* GeO6Si2 (#5), uniaxially strained by -1.2% along [001]: DFT (PBE) conduction-band effective mass 0.54 m₀
* TiGeSi2N4O2 (P1): DFT (PBE) (remark: doubtful) hole conductivity effective mass (directional harmonic mean) 2.812 m₀
* rock-salt AlAs (Fm-3m): LAK mean density of states in a window of roughly ±0.2 eV centred on EF 0.356 states/eV per atom, average Fermi velocity 7.337 10⁵ m/s, energy difference ΔE with respect to the zincblende phase 512.9 meV per atom
* WNbSi2 (Immm): DFT (PBEsol) mean atomic volume 14.8 Å³ per atom
* ReCoGe2 (rhenium cobalt germanide) (#4), at the lattice parameters of ReCoSi2: DFT (PBEsol) mean nearest-neighbor separation 2.341 Å, average Ge-site bond length (first coordination sphere) 2.369 Å
* Se2TaTe2W (#156), biaxial ε∥ = -0.75%, (0001) plane: PBE+D3(BJ) unit cell dimension a 3.402 Å, c 26.65 Å, density ρ 9.674 g/cm^3, mean nearest-neighbor separation 2.645 Å, d_min(W–first shell) 2.548 Å, longest W–X distance (X = first-shell neighbor) 2.716 Å
* FeF2 (iron fluoride) (#136): DFT (PBEsol) density ρ 4.394 g/cm^3, mean nearest-neighbor separation 1.970 Å, unit cell dimension a 4.633 Å, c 3.304 Å, mean distance d_avg of the 6 nearest atoms from the Fe site 2.061 Å; vs experiment: density = 4.28 g/cm³ (rutile), a = 4.7, c = 3.31 Å (rutile)
* ScTaC2 (scandium tantalum carbide) (#166), biaxial ε∥ = -0.8%, (0001) plane: PET-OMAD-S (machine-learned potential) (remark: without LO-TO splitting) highest Γ-point phonon frequency 719 1/cm
* WP2 (tungsten phosphide) (#12), at 1.5 GPa: DFT (PBE) mean atomic volume 14.7 Å³ per atom; vs experiment: WP2 (C2/m) at ambient pressure: volume = 14.60 Å³/atom (diffraction)
* Sn3Si (P-4m2), -4.5% biaxial strain in the (100) plane, other dimensions held: DFT-LDA strain energy per atom 54.80 meV per atom, mean in-plane stress (negative in compression) -6.729 GPa
* ordered Ta0.5Nb0.5HfGe2 (#47), +2.4% biaxial strain parallel to (001), zero out-of-plane strain: DFT (PBEsol) mean density of states in a window of roughly ±0.2 eV centred on EF 0.512 states/eV per atom, strain energy per atom 17.29 meV per atom, mean in-plane stress (negative in compression) 6.575 GPa
* intermetallic SrPb3 (#221): DFT (PBEsol) (remark: doubtful) mean density of states in a window of roughly ±0.2 eV centred on EF 0.401 states/eV per atom, average Fermi velocity 4.757 10⁵ m/s
* AlGaNP (#156): PET-OMAD-S (machine-learned potential) elastic stiffness c44 42.88 GPa
* intermetallic NaSn2 (#139): PW91 formation energy from the elements -0.12 eV per atom; vs experiment: NaSn2 (phase not stated): formation enthalpy = -20 kcal/mol, or -0.289 eV/atom (298 K)
* tetragonal BaO2, +5.4% [001]/[100] shear strain: LAK hole conductivity effective mass (directional harmonic mean) 2.932 m₀, strain energy per atom 4.838 meV per atom, tangential stress 1.664 GPa
* GeHfO8VZr (#82): MACE-MPA-0 (machine-learned potential) mean atomic volume 10.8 Å³ per atom
* In3Ge2 (indium germanide) (#166): optB88-vdW calculated band gap 0.00 eV
* Ga3P2As (P3m1): DFT (PBE) formation energy from the elements -0.38 eV per atom
* ordered AlSb0.75As0.25 (#38): DFT (PBE) longest Al–X distance (X = first-shell neighbor) 2.709 Å
* ordered Mg0.5Zn0.5O (#164), uniaxially strained by +2.4% along [11-20]: DFT (r2SCAN) wavenumber of the lowest-lying optical phonon at the Brillouin zone centre (negative if imaginary) 79.27 1/cm
* intermetallic HgZn2Sn (#216), at 4 GPa: DFT (PBEsol) average Fermi velocity 11.84 10⁵ m/s
* ordered Hf0.25Zr0.75O2 (#115), uniaxially strained by +2.4% along [110]: DFT (r2SCAN) conduction-band effective mass 0.86 m₀
* WC-type MoN, biaxial ε∥ = -1.5%, (0001) plane: PET-OMat-S (machine-learned potential) wavenumber of the lowest-lying optical phonon at the Brillouin zone centre (negative if imaginary) 369.0 1/cm
* Hf (#191): DFT (PBE) (remark: without LO-TO splitting) highest Γ-point phonon frequency 111 1/cm
* ordered Si0.5Ge0.5 (#51), uniaxially strained by +3.6% along [001]: Tersoff (force field) (remark: without LO-TO splitting) highest Γ-point phonon frequency 498 1/cm; vs experiment: Si0.5Ge0.5 (diamond-type random alloy, Fd-3m): highest zone-centre phonon = 490 cm⁻¹ (film, 300 K, Raman scattering)
* ordered HgS0.25Se0.75 (#8): DFT-LDA mean atomic volume 27.2 Å³ per atom
* intermetallic TaW2Mo (#10), biaxial ε∥ = +0.75%, (001) plane: EAM (force field) mean atomic volume 16.4 Å³ per atom
* Hf2TiN3 (hafnium titanium nitride) (#164): vdW-DF-cx mean density of states in a window of roughly ±0.2 eV centred on EF 0.329 states/eV per atom
* elpasolite AgCl6Cs2In: DFT (PBEsol) (remark: doubtful) εs 9.9
* Al3As2P (#44): DFT (PBE) formation energy from the elements -0.53 eV per atom
* BaSrMnWO6 (F-43m), at 4 GPa: PBEsol+U total magnetic moment per atom 0.49 Bohr magnetons per atom
* ordered GeS0.25Te0.75 (#6), uniaxially strained by +1% along [001]: hybrid DFT (HSE06) calculated band gap 0.64 eV